DFT results

* InSnSb (#156), keeping the AuSnSb lattice: WC N(E) within ~0.2 eV of E_F 0.402 states/eV per atom
* NaHSe (#9): PBEsol ε(0) 5.1
* In2Ga2S5Se (C2), -3% uniaxial strain along [100]: HSE06 lowest zone-center optical phonon frequency (negative if imaginary) 55.20 1/cm
* Zn2Sc2Zr (#139): PBEsol (remark: without LO-TO splitting) highest phonon wavenumber at q = 0 (without LO–TO splitting) 197 1/cm
* PdAlO2 (#194): optPBE-vdW N(E) within ~0.2 eV of E_F 0.134 states/eV per atom
* HfHgSe2 (#156): r2SCAN hole effective mass (harmonic mean over directions) 0.883 mₑ
* La2PtS (R-3m): r2SCAN+SOC N(E) within ~0.2 eV of E_F 0.603 states/eV per atom, avg. Fermi velocity v_F 2.274 10⁵ m/s
* BaSrCa2O4 (Cmmm): SCAN+rVV10 formation energy per atom -3.03 eV/atom
* Co3Ge (#221): LAK magnetic moment per atom 1.42 μ_B/atom
* GaAg3 (#187): r2SCAN formation energy per atom 0.00 eV/atom
* ordered Sc0.75In0.25N (#47), (010) biaxial strain, ε = +2.4%: PBEsol lowest zone-center optical phonon frequency (negative if imaginary) 104.0 1/cm
* Rh2ZnAl (Fm-3m): LDA (remark: without LO-TO splitting) highest phonon wavenumber at q = 0 (without LO–TO splitting) 312 1/cm
* Y2C (#63): r2SCAN mean atomic volume 23.6 Å³ per atom; vs measured: Y2C (R-3m): volume 22.71 Å³/atom (diffraction)
* HgO (#186): SCAN+rVV10 (remark: doubtful: this method may have relaxed the cell to another structure than the given one) mean atomic volume 16.8 Å³ per atom; vs measured: HgO (Imm2): volume 16.13 Å³/atom (diffraction)
* HfTiMo2 (P4/mmm): HISS+SOC (remark: doubtful: it relaxed to a cell whose proportions differ from the given one's by over 8%) N(E) within ~0.2 eV of E_F 0.669 states/eV per atom, avg. Fermi velocity v_F 3.892 10⁵ m/s
* Rh2Ni4AlGe5 (#139): optB88-vdW N(E) within ~0.4 eV of E_F 0.564 states/eV per atom
* Na5LiO6 (#155): r2SCAN hole effective mass (harmonic mean over directions) 2.929 mₑ, highest zone-center phonon frequency of the computed cell 765.7 1/cm
* V4Nb3 (#139): PBEsol (remark: without LO-TO splitting) highest phonon wavenumber at q = 0 (without LO–TO splitting) 250 1/cm
* ScIn2AlN4 (Cmmm): TASK (remark: doubtful) hole effective mass (harmonic mean over directions) 0.462 mₑ
* Ba3Sr3AsP2Br3 (#8): r2SCAN highest zone-center phonon frequency of the computed cell 229.8 1/cm, ΔH_mix relative to BaSrPBr (R3m) and BaSrAsBr (R3m) 0.534 meV/atom
* Ca2PF (#59), (001) biaxial strain, ε_∥ = +3%, ε_⊥ = 0: PBEsol (remark: without LO-TO splitting) highest phonon wavenumber at q = 0 (without LO–TO splitting) 309 1/cm
* Sc6CoO12 (#148): r2SCAN mean atomic volume 10.9 Å³ per atom
* Si2Ge3C (#44), shear strain of +0.75% between the [010] and [100] directions: PBEsol N(E) within ~0.2 eV of E_F 0.050 states/eV per atom, E_strain 0.154 meV/atom, shear component of the stress tensor 0.370 GPa
* AuAlF6 (R-3): SevenNet-0 (machine-learned potential) mean atomic volume 12.9 Å³ per atom